Simulation summary

compound; space group; case; lab value; functional; remark; ω_max(Γ) [1/cm]
hexagonal LiBaAs; P-6m2; +2.4% biaxial strain in (0001), no Poisson relaxation; -; SevenNet-l3i5 (machine-learned potential); without LO-TO splitting; 284
D022 VAl3; I4/mmm; -; -; DFT-PBEsol; without LO-TO splitting; 392
NaBiS2; R-3m; -1.5% biaxial strain in the (0001) plane; -; DFT-PBE; without LO-TO splitting; 254
rhombohedral MgCd2Zn2S5; R3m; -; -; PET-OMat-S (machine-learned potential); without LO-TO splitting; 372
C15 CaPd2; -; -; -; DFT (r2SCAN); without LO-TO splitting; 250
monoclinic InS; C2/m; biaxially strained by +0.5% in the (001) plane; unstrained InS (Pnnm): highest zone-centre phonon 317.6 cm⁻¹ (single crystal, 300 K, Raman scattering); revPBE+D3(BJ); without LO-TO splitting; 296
tetragonal La2RuAlO6; P4/mmm; -; -; PET-OMat-S (machine-learned potential); without LO-TO splitting; 767
monoclinic ordered Sc0.125In0.875N; C2/m; -; -; PET-OMat-S (machine-learned potential); without LO-TO splitting; 533
tetragonal Li2ClF; P4/mmm; uniaxial strain ∥ [100]: +1.5%; -; PET-OMAD-S (machine-learned potential); without LO-TO splitting; 516
rhombohedral AgCuCl2; R3m; at 3 GPa; -; DFT-PBEsol; without LO-TO splitting; 307
hexagonal Pt4GeHf; P-6m2; -; -; PET-MAD-S 1.6 (machine-learned potential); without LO-TO splitting; 180
monoclinic BaSrTi2O6; Cm; biaxially strained by -1% in the (001) plane; -; rigid-ion Morse (force field); "doubtful; without LO-TO splitting"; 700
Ba2ZrTiO6; Fm-3m; -; -; PET-OMat-S+D3(BJ) (machine-learned potential); without LO-TO splitting; 765
tetragonal Ga4PAsSb2; I-4; lattice fixed to that of In4PAsSb2; -; MACE-MPA-0 (machine-learned potential); without LO-TO splitting; 243
hexagonal LaNiAg; P-62m; -; -; DFT-PBE; without LO-TO splitting; 192
tetragonal NaScO2; I4_1/amd; at 3 GPa; -; DFT-PBEsol; without LO-TO splitting; 496
tetragonal CuSnO2; P4mm; -; -; PBE+D3(BJ); without LO-TO splitting; 530
cubic ZrZn3; Fm-3m; -; -; DFT (r2SCAN); without LO-TO splitting; 214
trigonal Ga3AlP3Sb; P3m1; -; -; GFN1-xTB (tight binding); without LO-TO splitting; 442
KTlI2; P-3m1; -; -; PET-MAD-S 1.6 (machine-learned potential); without LO-TO splitting; 118
rhombohedral ordered CdSe0.5Te0.5; R3m; biaxially strained by +1% in the (0001) plane; -; PET-MAD-S 1.6+D3(BJ) (machine-learned potential); without LO-TO splitting; 172
orthorhombic Ti3NbCo12; Cmmm; -; -; PET-OMat-S (machine-learned potential); without LO-TO splitting; 279
orthorhombic Al4P2AsSb; Pmm2; -3% biaxial strain in (010), no Poisson relaxation; -; DFT-PBEsol; without LO-TO splitting; 441
perovskite CsCdF3; -; -; -; DFT-PBE; without LO-TO splitting; 341
monoclinic Pb3Si3N8; Pm; -; -; PET-OMat-S (machine-learned potential); without LO-TO splitting; 976
TlInS2-II; R-3m; +4.5% shear strain between [0001] and [11-20]; -; MACE-MPA-0 (machine-learned potential); without LO-TO splitting; 254
CuPt-ordered Ga0.5Al0.5As; -; -; -; SevenNet-l3i5 (machine-learned potential); without LO-TO splitting; 332
hexagonal Ru7Ir3; P-6m2; -; -; SevenNet-0 (machine-learned potential); without LO-TO splitting; 233
SrMg2N2; P-3m1; -; -; DFT-PBE; without LO-TO splitting; 476
beta-LiAlH4; -; -; LiAlH4 (P21/c): highest zone-centre phonon 1837 cm⁻¹ (Raman); DFT (r2SCAN); without LO-TO splitting; 1797
orthorhombic CaPbTi2O5Se; Amm2; -; -; SevenNet-l3i5 (machine-learned potential); without LO-TO splitting; 775
α-Al2O3; -; -3.6% biaxial strain in (0001), no Poisson relaxation; unstrained Al2O3 (corundum, R-3c): highest zone-centre phonon 751 cm⁻¹ (ceramic, Raman backscattering); DFT-PBE; without LO-TO splitting; 800